Simulation summary

[PET-OMat-S (machine-learned potential)] Fe-Co-Ni compound Fe₂CoNi (space group P4/mmm): C11 = 144.3 GPa, C12 = 166.1 GPa, C13 = 110.7 GPa, C33 = 222.7 GPa, C44 = 98.05 GPa
[GGA-PBEsol] Re-Cr compound Re₂Cr (space group P-3m1), +2.4% equibiaxial strain in (10-10): mean density of states in a window of roughly ±0.2 eV centred on EF = 1.109 states/eV per atom, total energy per atom referenced to zero strain = 25.78 meV atom⁻¹, average in-plane stress (σxx + σyy)/2 (tensile > 0) = 11.45 GPa
[HSE06@PBE] NaYZr₂O₆ (sodium yttrium zirconium oxide) (space group Amm2), pressurized to 6 GPa: calculated smallest direct gap = 5.378 eV
[GW (G₀W₀@PBEsol)] SSeSn (space group C2/m), +2% strain along the [010] axis, no transverse cell relaxation: calculated bandgap energy = 1.11 eV [experiment: SSeSn (alloy, P-3m1): band gap = 1.59 eV (nanostructure, diffuse reflectance)]
[SCAN] In₅ScN₆ (indium scandium nitride) (space group P31m), constrained to the In₅AlN₆ lattice: electron effective mass m* = 0.16 m_e
[r²SCAN] HfTi₃Si₄ (hafnium titanium silicide) (space group P2₁/m), uniaxial [100] strain of -2.25%: mean density of states in a window of roughly ±0.4 eV centred on EF = 0.349 states/eV per atom, total energy per atom referenced to zero strain = 7.223 meV atom⁻¹, uniaxial stress (+ tensile, − compressive) = -6.673 GPa
[PBE+D3] Na₅InGe₂ (sodium indium germanide) (space group P2₁/m) (remark: doubtful: it includes the strain energy of another functional's geometry): formation energy per atom = -0.11 eV atom⁻¹
[SCAN] MgBi₂O₅ (magnesium bismuth oxide) (space group Cmcm) (remark: doubtful: it includes the strain energy of another functional's geometry): formation energy per atom = -1.44 eV atom⁻¹
[r²SCAN+rVV10] HfTiS₄ (hafnium titanium sulfide) (space group P3m1): mean atomic volume = 21.1 Å³ per atom
[MACE-MPA-0 (machine-learned potential)] Mn-Pd-Pt-Ni compound MnPdPtNi₉ (space group P4mm): Hill-averaged shear modulus GH = 90.83 GPa, E_Hill = 235.8 GPa, C11 = 274.6 GPa, C12 = 157.2 GPa, C13 = 155.6 GPa, C33 = 264.9 GPa
[DFT-LDA] AgInTe₂ (silver indium telluride) (space group P3m1): electronic density of states at the Fermi level N(EF) = 0.178 states/eV per atom, mean magnitude of the group velocity on the Fermi surface = 2.363 10⁵ m/s
[WC] BeGa₂O₄ (beryllium gallium oxide) (space group P2₁/m), +1.2% equibiaxial strain in (001): mean atomic volume = 11.6 Å³ per atom
[GGA-PBEsol] LiInO2 (space group I41/amd), +2% uniaxial strain along [001]: mean atomic volume = 11.0 Å³ per atom
[PET-OMat-S (machine-learned potential)] ZnAsS (space group Pnma): lowest Γ-point phonon frequency excluding acoustic modes (imaginary reported as negative) = 30.67 cm^-1
[GGA-PBE] Fe-Co-Ag compound Fe₂Co₃Ag₃ (space group P4mm), uniaxial [100] strain of +2.4%: mean atomic volume = 14.0 Å³ per atom
[r²SCAN+D4] SSeZn₂ (space group Cm) (remark: doubtful: it includes the strain energy of another functional's geometry): formation energy per atom = -0.92 eV atom⁻¹
[DFT-LDA] ZnSnO₂ (zinc tin oxide) (space group P4mm): electron effective mass m* = 0.47 m_e
[RPBE] MnNiP (manganese nickel phosphide) (space group P-62m), +3% equibiaxial strain in (0001), other strain components zero: magnetization M = 0.78 μB per atom
[DFT-LDA] Ag-Cu-Pd-Sn compound AgCuPdSn (space group F-43m): mean density of states in a window of roughly ±0.2 eV centred on EF = 0.318 states/eV per atom, mean magnitude of the group velocity on the Fermi surface = 10.45 10⁵ m/s
[r²SCAN] Al2NP (space group P-6m2): electron effective mass m* = 0.15 m_e
[GGA-PBEsol] CoNiB₂ (cobalt nickel boride) (space group Amm2), +1.5% equibiaxial strain in (001): mean density of states in a window of roughly ±0.2 eV centred on EF = 0.524 states/eV per atom, mean magnitude of the group velocity on the Fermi surface = 3.274 10⁵ m/s, total energy per atom referenced to zero strain = 4.880 meV atom⁻¹
[GFN1-xTB (tight binding)] zinc-blende InP (space group F-43m), +2% biaxial strain in the (001) plane: total energy per atom referenced to zero strain = 5.019 meV atom⁻¹, average in-plane stress (σxx + σyy)/2 (tensile > 0) = 1.502 GPa
[GGA-PBE] HfNbTi2O8 (space group C222): magnetization M = 0.06 μB per atom
[r²SCAN+rVV10] Mg₇MnAs₄ (magnesium manganese arsenide) (space group P-42m), pressurized to 3 GPa: mean density of states in a window of roughly ±0.4 eV centred on EF = 0.394 states/eV per atom, spin polarization near the Fermi level = -27.77 %, largest local magnetic moment (spin contribution) = 3.612 μ_B
[GGA-PBE] H₂KLiO₂ (space group Pm), -2% equibiaxial strain in (100): mean atomic volume = 13.1 Å³ per atom
[GFN1-xTB (tight binding)] Ge₃Si₅ (space group Cmm2), +1.6% strain along the [010] axis, no transverse cell relaxation: total energy per atom referenced to zero strain = 2.456 meV atom⁻¹, uniaxial stress (+ tensile, − compressive) = 2.116 GPa
[HSE06@PBE] HfZrS4, sheet, +1.2% uniaxial strain along a shortest lattice vector: calculated smallest direct gap = 2.273 eV
[GGA-PBEsol] NiRu (space group R-3m): ρ = 11.02 g cm⁻³, mean distance to the closest neighbouring atom = 2.557 Å, a = 2.587 Å, lattice constant c = 12.45 Å, mean bond length between the Ru site and its 12 nearest neighbours = 2.572 Å
[GGA-PBEsol] Mn-Fe-Pd-Ni compound Mn₂Fe₂PdNi₁₁ (space group Amm2), +1% equibiaxial strain in (100): mean density of states in a window of roughly ±0.4 eV centred on EF = 0.846 states/eV per atom, spin polarization near the Fermi level = -23.26 %, largest local magnetic moment (spin contribution) = 3.307 μ_B, total energy per atom referenced to zero strain = 1.689 meV atom⁻¹, average in-plane stress (σxx + σyy)/2 (tensile > 0) = 2.480 GPa
[GLLB-SC] In2ClI (space group Amm2): electron effective mass m* = 0.30 m_e
[GGA-PBE] CNTiV (space group P4/mmm): formation energy per atom = -0.99 eV atom⁻¹
[vdW-DF-cx] wurtzite InN (space group P63mc), +3% biaxial strain in the (0001) plane: lowest Γ-point phonon frequency excluding acoustic modes (imaginary reported as negative) = 83.71 cm^-1